Computed values

Task: estimate the CHGNet 0.3.0 (machine-learned potential) result for SnGa2Ni2 in P-3m1 (-4.5% equibiaxial strain in (0001)) (remark: without LO-TO splitting).
Answer: ω_max(Γ) 221 cm⁻¹

Q: What does r²SCAN give for In5PAs2Sb2 in C2/m (shear strain of +4.5% between the [001] and [010] directions) (remark: without LO-TO splitting)?
A: The ω_max(Γ) is 216 cm⁻¹.

Task: estimate the PET-MAD-S 1.6 (machine-learned potential) result for Ga2Se2Te in I41md (-3% biaxial strain in the (110) plane) (remark: without LO-TO splitting).
Answer: ω_max(Γ) 290 cm⁻¹

Q: What does PET-MAD-S 1.6 (machine-learned potential) give for Al3AuCu2Zr3 in P-62m (remark: without LO-TO splitting)?
A: The ω_max(Γ) is 348 cm⁻¹.

Q: What does SevenNet-0 (machine-learned potential) give for Sn2CdAs2 in R-3m (shear strain of +1.5% between the [11-20] and [1-100] directions) (remark: without LO-TO splitting)?
A: The ω_max(Γ) is 157 cm⁻¹.

Q: What does WC give for VCo3 in Pm-3m (remark: without LO-TO splitting)?
A: The ω_max(Γ) is 274 cm⁻¹.

Task: estimate the r²SCAN result for PtMnZr in P4/nmm (remark: not the ground state; without LO-TO splitting).
Answer: ω_max(Γ) 240 cm⁻¹

Task: estimate the PBEsol result for PbNaSeI in R3m (remark: without LO-TO splitting).
Answer: ω_max(Γ) 151 cm⁻¹

Q: What does SevenNet-l3i5 (machine-learned potential) give for Cu5Rh in P4/mmm (remark: without LO-TO splitting)?
A: The ω_max(Γ) is 261 cm⁻¹.

Q: What does PBEsol give for GaInNa2H4 in Amm2 ([001] axis strained by +2.4%, remaining dimensions unchanged) (remark: without LO-TO splitting)?
A: The ω_max(Γ) is 1608 cm⁻¹.

Q: What does PBEsol give for Al2SSe2 in Cc (using the Ga2SSe2 cell parameters) (remark: without LO-TO splitting)?
A: The ω_max(Γ) is 483 cm⁻¹.

Task: estimate the rVV10 result for Al2Mg2Te4Se in P-3m1 (+0.5% [1-100] uniaxial strain) (remark: without LO-TO splitting).
Answer: ω_max(Γ) 388 cm⁻¹

Task: estimate the PBEsol result for LaMg2Ca in Fm-3m (remark: without LO-TO splitting).
Answer: ω_max(Γ) 210 cm⁻¹

Q: What does SevenNet-0 (machine-learned potential) give for VTiGe in P-62m (remark: without LO-TO splitting)?
A: The ω_max(Γ) is 289 cm⁻¹.

Task: estimate the PBEsol result for SnSi5 in Imm2 (remark: without LO-TO splitting).
Answer: ω_max(Γ) 496 cm⁻¹

Q: What does PET-OMAD-S (machine-learned potential) give for anatase hafnium dioxide in I4_1/amd (remark: without LO-TO splitting)?
A: The ω_max(Γ) is 639 cm⁻¹.
In experiments on HfO2 (P21/c), the highest zone-centre phonon is 773 cm⁻¹ (Raman scattering).

Q: What does HSE06 give for AlCuPtIr in Pmmm (remark: without LO-TO splitting)?
A: The ω_max(Γ) is 291 cm⁻¹.

Q: What does MACE-MPA-0 (machine-learned potential) give for Z-phase TaCrN in P4/nmm (-1.5% biaxial strain in the (001) plane) (remark: without LO-TO splitting)?
A: The ω_max(Γ) is 433 cm⁻¹.

Task: estimate the r²SCAN result for InBi (indium monobismuthide) in P4/nmm (+1.6% equibiaxial strain in (001)) (remark: doubtful: it relaxed to a cell whose proportions differ from the given one's by over 8%; without LO-TO splitting).
Answer: ω_max(Γ) 131 cm⁻¹

Q: What does PBEsol give for TiSi2C3 in P3m1 (remark: without LO-TO splitting)?
A: The ω_max(Γ) is 816 cm⁻¹.

Q: What does HSE06 give for CeFeGe3 in I4mm (remark: without LO-TO splitting)?
A: The ω_max(Γ) is 340 cm⁻¹.

Task: estimate the r²SCAN result for Ga2AlInO6 in Cm (remark: without LO-TO splitting).
Answer: ω_max(Γ) 753 cm⁻¹

Q: What does PBEsol give for ZrHfN2O in I4mm (pressurized to 12 GPa) (remark: without LO-TO splitting)?
A: The ω_max(Γ) is 866 cm⁻¹.

Q: What does HSE03+SOC give for Zr2BiNaO6 in R3 (remark: without LO-TO splitting)?
A: The ω_max(Γ) is 790 cm⁻¹.

Task: estimate the PBEsol result for TaTe4 (tantalum tetratelluride) in P4/mcc (-0.8% [001] uniaxial strain) (remark: without LO-TO splitting).
Answer: ω_max(Γ) 182 cm⁻¹

Q: What does PBEsol give for hexagonal tripotassium antimonide (remark: without LO-TO splitting)?
A: The ω_max(Γ) is 132 cm⁻¹.

Q: What does HSE06 give for Zn2Ru3Si in Cmmm (using the Ru3Al2Si cell parameters) (remark: without LO-TO splitting)?
A: The ω_max(Γ) is 400 cm⁻¹.

Task: estimate the PBEsol result for MnFe3 in Pm-3m (remark: doubtful; without LO-TO splitting).
Answer: ω_max(Γ) 206 cm⁻¹

Task: estimate the r²SCAN result for Mg2Cd2SeTe3 in P3m1 (shear strain of +3% between the [1-100] and [11-20] directions) (remark: without LO-TO splitting).
Answer: ω_max(Γ) 274 cm⁻¹

Task: estimate the PBEsol result for AuAgY2Ca2Te6 in Amm2 (-1% equibiaxial strain in (001)) (remark: without LO-TO splitting).
Answer: ω_max(Γ) 179 cm⁻¹

Q: What does PBEsol give for GeSi6C in P3m1 (remark: without LO-TO splitting)?
A: The ω_max(Γ) is 631 cm⁻¹.

Task: estimate the SevenNet-l3i5 (machine-learned potential) result for rutile VO2 in P42/mnm (at 5 GPa) (remark: without LO-TO splitting).
Answer: ω_max(Γ) 732 cm⁻¹
When VO2 (low-temperature phase, P21/c) at ambient pressure is measured, the highest zone-centre phonon is 710 cm⁻¹ (infrared-active, E perpendicular to a_m, infrared spectroscopy).